First-principles data

vdW-DF-cx predicts that a sheet of PbBrI (R3m, no. 160) (2 monolayers) has a calculated bandgap of 2.54 eV.
HSE06@PBE gives cubic indium phosphide (F$\bar{4}$3m, no. 216) a calculated bandgap of 1.36 eV. Experimentally, it has a band gap of 1.35 eV (sphalerite, at Γ).
HSE06@PBE gives an ordered Ga$_{0.75}$Al$_{0.25}$As(010) slab (Cm, no. 8) (6.1 Å thick film) a calculated bandgap of 1.50 eV. Experiment gives Ga0.75Al0.25As (alloy, F-43m) a band gap of 1.81 eV (film, 300 K, direct, reflectivity).
DFT-PBE predicts that an AlWCN(11$\bar{2}$0) slab (P3m1, no. 156) (6.2 Å thick film) has a calculated bandgap of 0.00 eV.
DFT-HSE06 predicts that a silica(010) slab (Pna2$_{1}$, no. 33) (10.6 Å thick film) has a calculated bandgap of 5.49 eV. In experiments on bulk SiO2 (phase not stated), the band gap is 9.0 eV (300 K).
HSE06@PBE predicts that an ordered In$_{0.5}$Ga$_{0.5}$P$_{0.5}$As$_{0.5}$(010) slab (Cm, no. 8) (4.1 Å thick film) has a calculated bandgap of 2.30 eV.
WC gives In$_{2}$GaAsP$_{2}$ (Cc, no. 9) a calculated bandgap of 0.54 eV.
DFT-PBEsol gives a (001) film of hafnium carbide (film thickness ~9 Å) a calculated bandgap of 0.00 eV.
HSEsol predicts that a magnesium metavanadate(010) slab (C2/m, no. 12) (3.5 Å thick film) has a calculated bandgap of 4.11 eV.
DFT-PBEsol gives zinc blende gallium phosphide (F$\bar{4}$3m, no. 216) a calculated bandgap of 1.49 eV. Measurements on it find a band gap of 2.35 eV (an indirect gap, at 1.3 K).
DFT-PBE predicts that ordered KBr$_{0.75}$Cl$_{0.25}$ (Im$\bar{3}$m, no. 229) has a calculated bandgap of 4.07 eV.
HSE06@PBE gives an InGa$_{2}$Al$_{3}$As$_{6}$(010) slab (Cm, no. 8) (12.2 Å thick film) a calculated bandgap of 1.54 eV.
HSE06@PBE gives a sphalerite-type cadmium selenide(110) slab (10.8 Å thick film) a calculated bandgap of 2.01 eV. Experimentally, bulk CdSe (sphalerite, F-43m) has a band gap of 1.7 eV (300 K, direct).
DFT (LDA) gives the (11-20) surface of Hg5S3Se2 (R3m) (8.5 Å film) a calculated bandgap of 0.77 eV.
HSE06@PBE gives a cristobalite-like germanium diselenide(110) slab (I$\bar{4}$2d, no. 122) (6.1 Å thick film) a calculated bandgap of 1.96 eV. Measurements on bulk GeSe2 (amorphous) find an optical gap of 2.2 eV (optical absorption).
HSEsol predicts that ordered MgSe$_{0.5}$Te$_{0.5}$ (Pmn2$_{1}$, no. 31) has a calculated bandgap of 2.73 eV.